DFT results

Formula, Symmetry, System, Theory, Result, observed
ScTiCN, #160, -, PET-MAD-S 1.6 (machine-learned potential), lowest optical phonon at the zone centre (negative if imaginary) 196.0 cm⁻¹, -
tungstic oxide, #221, +0.75% isotropic strain within the (001) plane, PBE, volume 14.2 Å³ per atom, unstrained WO3 (P21/c): volume = 13.24 Å³/atom (diffraction)
caesium chloride, #221, -, LDA, lattice constant a 3.975 Å; density 4.451 g/cm³; mean distance to the nearest neighbour 3.443 Å; shortest distance from Cs to its first shell of neighbours 3.443 Å; longest distance from Cs to its first shell of neighbours 3.443 Å, "a = 4.11 Å (CsCl type), density = 3.988 g/cm³ (CsCl type)"
CuMgO2, P4/mmm, -, PBE, density 5.207 g/cm³; mean distance to the nearest neighbour 2.111 Å; lattice constant a 3.009 Å; lattice constant c 4.221 Å; mean distance from the Mg site to its 4 nearest neighbours 2.119 Å, -